Calculated properties

Formula, Symmetry, Case, expt., Theory, Remark, Result
beta-cristobalite SiO2, "I-42d, No. 122", "F replacing O (F_O), sublattice concentration 1/16", -, LAK, -, total spin moment per cell 1 μB; largest local magnetic moment (spin contribution) 0.162 μB
rock-salt RbBr, -, "(110) surface plane, 7.3 Å slab", -, PBEsol, -, E_surf 0.2 J m⁻²
W2Mo2GeSi7, Pm, "neutral Ge-on-Mo antisite (site 2 of 2), 24-atom cell", -, PBE, -, DOS within ~0.4 eV of E_F 0.298 states/eV per atom
tetragonal AgCu2AuSn2, "I4mm, No. 107", "(100) surface plane, 8.4 Å slab", -, PBE, -, vacuum work function 4.3 eV
Janus SnSSe, -, "2D form, 1L", -, HSE06@PBE, doubtful, E_vac − E_CBM 5.2 eV
WMoN2, Pmm2, -, -, PBEsol, -, DOS within ~0.4 eV of E_F 0.518 states/eV per atom
monoclinic SiGe, "Cm, No. 8", "(010) surface plane, H-terminated 5.9 Å slab", -, PBE, -, E_vac − E_CBM 3.3 eV
Hf4TeS7, -, 2D form, -, PBEsol, doubtful, VBM depth below vacuum 5.7 eV
HfSnGeSiO8, P-1, -, -, LDA, -, ρ_calc 7.127 g/cm³; mean nearest-neighbour distance 1.855 Å; cell length a 4.546 Å; lattice constant b 5.416 Å; c lattice constant 5.422 Å; average distance from Sn to its 6 nearest neighbors 2.032 Å
WS2, -, 2D form, -, r2SCAN, -, VBM depth below vacuum 5.9 eV
orthorhombic Pd5Al3, "Pbam, No. 55", "neutral Pd vacancy (V_Pd) (next to 5 Al and 7 Pd), 32-atom simulation cell", -, PBEsol, -, average displacement of first-nearest-neighbor atoms away from the defect site -0.043 Å; maximum displacement of a host atom from its unrelaxed position 0.144 Å
tetragonal NaHF2, "I4/mcm, No. 140", "neutral Na vacancy (V_Na), 32-atom simulation cell", -, HSE06, -, theoretical largest gap near E_F 9.025 eV; theoretical energy of the lowest unoccupied state relative to the highest occupied state 0.000 eV; total spin moment per cell 1 μB; largest local magnetic moment (spin contribution) 0.101 μB
hexagonal ZrN, "P63/mmc, No. 194", -, -, r2SCAN+rVV10, -, DOS within ~0.4 eV of E_F 0.322 states/eV per atom
monoclinic In5GaSe6, "Cm, No. 8", "2D form, 1L", -, PBE+D3(BJ), doubtful, VBM depth below vacuum 5.9 eV
tetragonal In2AlSb3, "I-4m2, No. 119", -, -, PBE, -, theoretical E_g 0.0 eV
zinc-blende CdS, "F-43m, No. 216", "(110) surface plane, 12.6 Å slab", -, PBE+D3(BJ), doubtful: it includes the strain energy of another functional's geometry, E_surf 0.5 J m⁻²
monoclinic Hf4AuAgAl6, "C2/m, No. 12", "neutral Al vacancy (V_Al) (next to 2 Ag and 4 Al), 36-atom simulation cell", -, PBEsol, -, average displacement of first-nearest-neighbor atoms away from the defect site -0.129 Å; maximum displacement of a host atom from its unrelaxed position 0.168 Å
tetragonal MgZn4O5, "I4/mmm, No. 139", "(110) surface plane, 6.4 Å slab", "Zn0.8Mg0.2O (alloy, Fm-3m): smallest direct gap 4.73 eV (film, abstract says band gap)", r2SCAN+D3(BJ)-ATM, -, theoretical smallest direct gap 2.305 eV
Ta2O5, Pbam, "Hf substituting for Ta, 1 in 8", -, PBEsol, "doubtful: the moment doesn't fit the electron count, so bands are partly filled on this k-mesh", total spin moment per cell 0.580 μB; largest local magnetic moment (spin contribution) 0.113 μB
Pd, -, "(001) surface plane, 7.8 Å slab", "Pd (fcc, Fm-3m): mean surface energy 2.1 J/m²", PBEsol, -, E_surf 1.9 J m⁻²
fluorite-type LaH2, "Fm-3m, No. 225", "(110) surface plane, 4.0 Å slab", -, revPBE+D3(BJ), -, E_surf 1.1 J m⁻²
SrCu2Sb2, P4/nmm, -, -, SevenNet-0 (machine-learned potential), -, V/N 23 Å3/atom
monoclinic AgCuAl2, "P2/m, No. 10", "Ge replacing Al (Ge_Al) (next to 2 Ag, 6 Al and 4 Cu), with 12.5% germanium and +2.4% equibiaxial strain parallel to (001) in the ordered crystal's frame", -, r2SCAN, -, DOS within ~0.4 eV of E_F 0.320 states/eV per atom
hexagonal TiO2, "P6222, No. 180", "N replacing O (N_O), x_N = 16.7%", undoped TiO2 (phase not stated): band gap 3.2 eV, HSE06, -, theoretical largest gap near E_F 1.747 eV; theoretical energy of the lowest unoccupied state relative to the highest occupied state 1.527 eV; total spin moment per cell 1 μB; largest local magnetic moment (spin contribution) 0.572 μB
B20 CoSi, "P213, No. 198", "Pd replacing Co (Pd_Co), sublattice concentration 1/16", -, PBEsol, -, "cell length a 4.425 Å; ⟨d_NN⟩ (dopant site, 13-fold coordination) 2.585 Å; relative change in volume per atom 1.811 %"
rhombohedral Ca2N, "R-3m, No. 166", "(11-20) surface plane, 5.3 Å slab", Ca2N (R-3m): work function 3.5 eV (photoemission), PBEsol, -, vacuum work function 2.4 eV
tetragonal ScInN2, "P4/mmm, No. 123", "(110) surface plane, 4.6 Å slab", -, PBEsol, -, VBM depth below vacuum 3.9 eV
triclinic In6Al4As8SbP, "P1, No. 1", -, -, HSE06@PBE, -, theoretical E_g 1.1 eV
trigonal HfOTe, "P3m1, No. 156", "(11-20) surface plane, 8.8 Å slab", -, PBEsol, -, mean nearest-neighbour distance 2.231 Å; height difference between the highest and lowest nuclei in the film 9.082 Å; minimum interatomic distance 1.917 Å
Ag4Br3Cl, Pm-3m, "Zn substituting for Ag (next to 4 Br and 2 Cl), 1 in 16", -, PBE, -, theoretical largest gap near E_F 0.606 eV; theoretical energy of the lowest unoccupied state relative to the highest occupied state 0.000 eV
rhombohedral Rb4Au7Sn2, "R-3m, No. 166", -, volume 29.88 Å³/atom (diffraction), PET-OMat-S (machine-learned potential), -, V/N 32 Å3/atom
cubic SrTiO3, "Pm-3m, No. 221", -, band gap 3.25 eV (cubic perovskite), GW (G0W0@PBE), -, theoretical E_g 3.4 eV